tetragonal ZnTiSb2 in I-42d, No. 122 by HSE06+D3 => calculated band gap 0.95 eV
CdZnSn2O6 in P-1 by DFT (r2SCAN) => calculated band gap 1.96 eV
tetragonal Cd4PdMg5Si10P20 in I-4, No. 82 by hybrid DFT (HSE06) => calculated band gap 0.69 eV
rhombohedral VCo3Pb2F12 in R3, No. 146 by hybrid DFT (HSE06) => calculated band gap 2.42 eV
tetragonal Ba8SiO6 in I4/mmm, No. 139 by hybrid DFT (HSE06) => calculated band gap 0.12 eV
Li3Mg2Be2Al3S10 in P21 by GW (G0W0@r²SCAN) => calculated band gap 6.13 eV
Li4RhH4F in I4/m by DFT (r2SCAN) => calculated band gap 0.61 eV
rhombohedral Pt3Te2 in R32, No. 155 by DFT (r2SCAN) => calculated band gap 0.00 eV
tetragonal Au3Li in I4/mmm, No. 139 by DFT (r2SCAN) => calculated band gap 0.00 eV
orthorhombic Ru3RhTl4O14 in Pmna, No. 53 by hybrid DFT (HSE06) => calculated band gap 0.00 eV
orthorhombic ReHf2N5 in Pnnm, No. 58 by hybrid DFT (HSE06) => calculated band gap 2.81 eV
rhombohedral Mg3CaO4 in R-3m, No. 166 by DFT (r2SCAN) => calculated band gap 4.92 eV
monoclinic W2BiSe3SBr2Cl in C2, No. 5 by hybrid DFT (HSE06) => calculated band gap 1.82 eV
monoclinic Y7H2O7F5 in C2/m, No. 12 by hybrid DFT (HSE06) => calculated band gap 4.52 eV
orthorhombic Ga4As2O9 in Pbam, No. 55 by hybrid DFT (HSE06) => calculated band gap 4.86 eV
orthorhombic HoTe2 in Pnnm, No. 58 by hybrid DFT (HSE06) (remark: 4f levels left out) => calculated band gap 0.72 eV
B5C2N5 in Cm by an optimally tuned hybrid => calculated band gap 3.20 eV
CdI2-type GeI2 in P-3m1 by hybrid DFT (HSE06) => calculated band gap 2.58 eV [experiment: band gap 2.59 eV (optical measurement)]
Sr3Cu2F12 in Ia-3d by hybrid DFT (HSE06) => calculated band gap 4.20 eV
trigonal Sc6NaN2 in P-3m1, No. 164 by DFT (PBEsol) => calculated band gap 0.00 eV
Ti16Ge7OsO48 in P222 by hybrid DFT (HSE06) => calculated band gap 2.19 eV
monoclinic CuPb4RbCs2F12 in C2/m, No. 12 by PBE0 => calculated band gap 4.68 eV
orthorhombic Ce2AsO2 in Pnma, No. 62 by DFT (r2SCAN) => calculated band gap 0.00 eV
triclinic Cd15AlGe15BiAs32 in P1, No. 1 by HSEsol => calculated band gap 0.00 eV
tetragonal GaKSiTe4 in P4/nbm, No. 125 by hybrid DFT (HSE06) => calculated band gap 1.22 eV
monoclinic Sr2C3 in C2/m, No. 12 by hybrid DFT (HSE06) => calculated band gap 1.21 eV
alpha-La2S3 by hybrid DFT (HSE06) => calculated band gap 1.53 eV [experiment: La2S3 (phase not stated): band gap 2.77 eV]
tetragonal Zn2CdHg5S8 in P-42m, No. 111 by G0W0 with spin-orbit coupling => calculated band gap 1.14 eV
orthorhombic Cu2Si2O5 in Cmcm, No. 63 by DFT (r2SCAN) => calculated band gap 2.13 eV
rhombohedral RhPtO2 in R-3m, No. 166 by DFT (r2SCAN) => calculated band gap 0.00 eV
orthorhombic CdMg2S3 in Fdd2, No. 43 by hybrid DFT (HSE06) => calculated band gap 3.57 eV
PbTe2O7 in P212121 by r²SCAN+U => calculated band gap 2.91 eV